Simulation summary

Task: estimate the revTPSS result for Rb2PdSe2 (#71).
Answer: calculated smallest valence-to-conduction band gap at the same k-point 1.485 eV

Task: estimate the DFT-HSE06 result for CdZnS2 (110) (#31) (3.4 Å film).
Answer: calculated smallest valence-to-conduction band gap at the same k-point 3.393 eV

Q: What does DFT-HSE06 give for Pb5STe4 (11-20) (#166) (9.0 Å film)?
A: The calculated smallest valence-to-conduction band gap at the same k-point is 1.615 eV.

Task: estimate the DFT-HSE06 result for the (010) surface of Ba2CaMoO6 (C2/m) (8.8 Å film).
Answer: calculated smallest valence-to-conduction band gap at the same k-point 3.251 eV

Q: What does r2SCAN+rVV10 give for a sheet of ZrSe2 (P63mc) (1 layer)?
A: The calculated smallest valence-to-conduction band gap at the same k-point is 1.437 eV.
Measurements on bulk ZrSe2 (P-3m1) find a smallest direct gap of 1.61 eV.

Task: estimate the DFT-HSE06 result for Cu2CdSiS2Te2 (110) (#42) (11.5 Å film).
Answer: calculated smallest valence-to-conduction band gap at the same k-point 2.100 eV

Q: What does DFT-HSE06 give for Ag2CdGeSe2Te2 (110) (#42) (9.2 Å film)?
A: The calculated smallest valence-to-conduction band gap at the same k-point is 1.602 eV.

Q: What does HISS give for β-potassium tetrahydroborate (001) (9.8 Å film)?
A: The calculated smallest valence-to-conduction band gap at the same k-point is 7.512 eV.

Task: estimate the HISS result for In3NP2 (Cmc21).
Answer: calculated smallest valence-to-conduction band gap at the same k-point 0.468 eV

Task: estimate the HISS result for the (10-11) surface of geikielite (magnesium metatitanate) (#148) (12.5 Å film).
Answer: calculated smallest valence-to-conduction band gap at the same k-point 5.996 eV
In the lab, bulk MgTiO3 (geikielite, R-3) shows a band gap of 3.7 eV.

Q: What does DFT (LDA) give for Sc2S3 (Fddd)?
A: The calculated smallest valence-to-conduction band gap at the same k-point is 0.910 eV.
As measured, Sc2S3 (Fddd) has an optical gap of 2.53 eV (at an unstated temperature, by diffuse reflectance, on a powder).

Q: What does DFT-HSE06 give for scheelite-type SrZnF4 (001) (8.7 Å film)?
A: The calculated smallest valence-to-conduction band gap at the same k-point is 7.237 eV.